Calculated properties

With HSE06, we obtain for Pb4GeSe3Te2 (#160) an atomic volume of 30 Å³ per atom.
With r2SCAN, we obtain for NbMo2Pt (Ama2) an atomic volume of 16 Å³ per atom.
Calculations on Pb3SeTe2 (#71) with BEEF-vdW yield an atomic volume of 35 Å³ per atom.
Calculations on In2AlN2Sb (#156) with SCAN+rVV10 yield an atomic volume of 18 Å³ per atom.
With LDA, we obtain for PbGe8C (#160) an atomic volume of 22 Å³ per atom.
Calculations on Au3In (#139) with optB88-vdW yield an atomic volume of 19 Å³ per atom. Measurements on Au3In (Pmmn) find a volume of 17.98 Å³/atom (diffraction).
With HSE12s, we obtain for LaCuSi3 (#107) an atomic volume of 18 Å³ per atom.
With r2SCAN+rVV10, we obtain for chromium tetraboride (#71) (+0.8% biaxial strain parallel to (001)) an atomic volume of 7 Å³ per atom. As measured, unstrained CrB4 (Immm) has a volume of 7.48 Å³/atom (293 K, diffraction).
Calculations on ordered ZnSe0.6Te0.4 (#160) with PET-OMAD-S (machine-learned potential) yield an atomic volume of 25 Å³ per atom.
Calculations on LaIBr2 (#36) with rev-vdW-DF2 yield an atomic volume of 35 Å³ per atom.
With vdW-DF2, we obtain for SrZrN2 (R-3m) an atomic volume of 15 Å³ per atom.
With rVV10, we obtain for TiMoTe4 (#187) an atomic volume of 27 Å³ per atom.
Calculations on Cu2S (Pn-3m) with PBEsol yield an atomic volume of 19 Å³ per atom. When Cu2S (P43212) is measured, the volume is 15.02 Å³/atom (diffraction).
With HSE06, we obtain for AcRhH6 (#166) (-3% biaxial strain parallel to (0001)) an atomic volume of 10 Å³ per atom.
Calculations on La2SrIn (#123) with HISS+SOC yield an atomic volume of 38 Å³ per atom.
Calculations on SrAg2PbS4 (#121) (+1.5% [100] uniaxial strain) with PBEsol yield an atomic volume of 23 Å³ per atom.